{"formula": "In4NAs3", "sg": "Amm2", "case": "biaxially strained by -1.5% in the (001) plane", "xc": "GGA-PBEsol", "lowest zone-center optical phonon frequency (negative if imaginary) [cm-1]": 34.14}
{"formula": "TiAs2O6H2", "sg": "P-3", "xc": "r2SCAN+D3(BJ)", "remark": "without LO-TO splitting", "top zone-centre optical mode [cm-1]": 2301}
{"formula": "Sc2Rh2TeS", "sg": "P-4m2", "xc": "HSE", "remark": "doubtful: it includes the strain energy of another functional's geometry", "mixing energy relative to ScRhTe and ScRhS in the F-43m structure [meV atom⁻¹]": 50.11}
{"formula": "FeSi", "sg": "Pm-3m", "xc": "r²SCAN", "longitudinal sound velocity v_l (polycrystalline) [km/s]": 8.032, "polycrystalline transverse sound velocity [km/s]": 4.365, "elastic Debye temperature θ_D [K]": 669.4, "measured": "FeSi (P213): Debye temperature = 690 K (from elastic constants, ultrasonic elastic constants)"}